r2SCAN+SOC gives AgBr₃I₂Tl₄ [C2/m] a formation energy per atom of -0.80 eV atom⁻¹.
As measured, Zn2SiO4 (R-3) has a formation enthalpy of -1636.7 kJ/mol (298 K). vdW-DF-cx predicts that zinc orthosilicate [P3̄m1] (remark: doubtful: it includes the strain energy of another functional's geometry) has a formation energy per atom of -2.05 eV atom⁻¹.
BEEF-vdW gives Zr3Sb [Pm-3m] a formation energy per atom of -0.39 eV atom⁻¹.
In experiments on CuInSe2 (I-42d), the formation enthalpy is -200 kJ/mol. optB88-vdW predicts that chalcopyrite CuInSe2 [I-42d] (remark: doubtful: it includes the strain energy of another functional's geometry) has a formation energy per atom of -0.39 eV atom⁻¹.
DFT-PBEsol predicts that Hf5Au [P4/mmm] has a formation energy per atom of -0.18 eV atom⁻¹.
rMS-RPBEl gives Ni₂PtTa [I4/mmm] a formation energy per atom of -0.50 eV atom⁻¹.
vdW-DF-cx gives Pd₃S₃Se₂Te [Cm] (remark: doubtful: it includes the strain energy of another functional's geometry) a formation energy per atom of -0.32 eV atom⁻¹.
BEEF-vdW predicts that AsInSb₂Se₂Te₄ [Pm] has a formation energy per atom of -0.14 eV atom⁻¹.
DFT (LDA) predicts that MgNOY [P4/mmm] has a formation energy per atom of -2.59 eV atom⁻¹.
DFT-HSE06 predicts that TaV₅ [Cmmm] (remark: doubtful: it includes the strain energy of another functional's geometry) has a formation energy per atom of 0.04 eV atom⁻¹.
DFT-r2SCAN gives ordered PbGe₀.₅Si₀.₅O₄ [C2/m] a formation energy per atom of -1.49 eV atom⁻¹.
DFT-HSE06 predicts that Ge₃La₂Ni₄Zn [P4̄m2] has a formation energy per atom of -0.66 eV atom⁻¹.
Experimentally, TaPd3 (I4/mmm) has a formation enthalpy of -144.4 kJ/mol (direct synthesis calorimetry at 1473 K). DFT-PBEsol predicts that TaPd3 [Pmmn] has a formation energy per atom of -0.51 eV atom⁻¹.
When HfSi (Pnma) is measured, the formation enthalpy is -142 kJ/mol (298 K). r2SCAN+rVV10 predicts that FeB-type hafnium monosilicide [Pnma] (remark: doubtful: it includes the strain energy of another functional's geometry) has a formation energy per atom of -0.88 eV atom⁻¹.
MACE-MPA-0 (machine-learned potential) predicts that Mo₂N₅TaW₂ [P3m1] has a formation energy per atom of -0.46 eV atom⁻¹.
SevenNet-0 (machine-learned potential) gives CdO₈S₂Sr [R3̄] a formation energy per atom of -1.81 eV atom⁻¹.
optB86b-vdW predicts that B₂NiTi₂ [P4/mbm] has a formation energy per atom of -0.76 eV atom⁻¹.
r2SCAN+rVV10 predicts that TiRu2Ni [P4/mmm] has a formation energy per atom of -0.31 eV atom⁻¹.
PBEsol+D3(BJ) predicts that potassium aurate(III) [C2/m] has a formation energy per atom of -0.86 eV atom⁻¹.
PBEsol+D3 predicts that ordered Ga₂Sb₀.₅As₀.₅Bi [I4̄] (remark: doubtful: it includes the strain energy of another functional's geometry) has a formation energy per atom of -0.07 eV atom⁻¹.
DFT-HSE06 gives InTiZr [P6₃/mmc] a formation energy per atom of -0.24 eV atom⁻¹.
optB88-vdW predicts that Al₂Pt₃Sr [P6/mmm] has a formation energy per atom of -1.08 eV atom⁻¹.
r2SCAN-L predicts that GaPdRuZr [F4̄3m] has a formation energy per atom of -0.58 eV atom⁻¹.
revTPSS gives Cs₂H₆KN₃ [Cm] (remark: doubtful: it includes the strain energy of another functional's geometry) a formation energy per atom of -0.24 eV atom⁻¹.